crystal, space group, system, theory, result, measured
K2V2OF10, P2/c, -, PBE+U, largest spin moment on one atom 0.000 μB, -
F7MgNiTl2, No. 74, -, PBE+U, largest spin moment on one atom 1.830 μB, -
iron(II) aluminate spinel, -, -1% uniaxial strain along [110], DFT (PBE), "largest spin moment on one atom 3.478 μB; energy relative to the unstrained cell 0.644 meV/atom; uniaxial stress, positive in tension -2.100 GPa", -
K3Fe2NiF9, P4/mmm, -, r2SCAN meta-GGA, largest spin moment on one atom 3.730 μB, -
β-manganese dioxide, -, +1.2% biaxial strain in the (001) plane, HSE06 hybrid DFT, largest spin moment on one atom 2.522 μB, unstrained MnO2 (P42/mnm): ordered moment 2.34 μB (for Mn)
CeTe3 (cerium tritelluride), -, "two-dimensional (2D) nanosheet, +2% biaxial strain in its plane", r2SCAN+rVV10, largest spin moment on one atom 0.831 μB, -
CoO3Rb4, No. 2, -, PBE+U, largest spin moment on one atom 2.540 μB, -
HfCrN2, P-6m2, on the lattice of HfTiN2, HSE06 hybrid DFT, largest spin moment on one atom 2.522 μB, -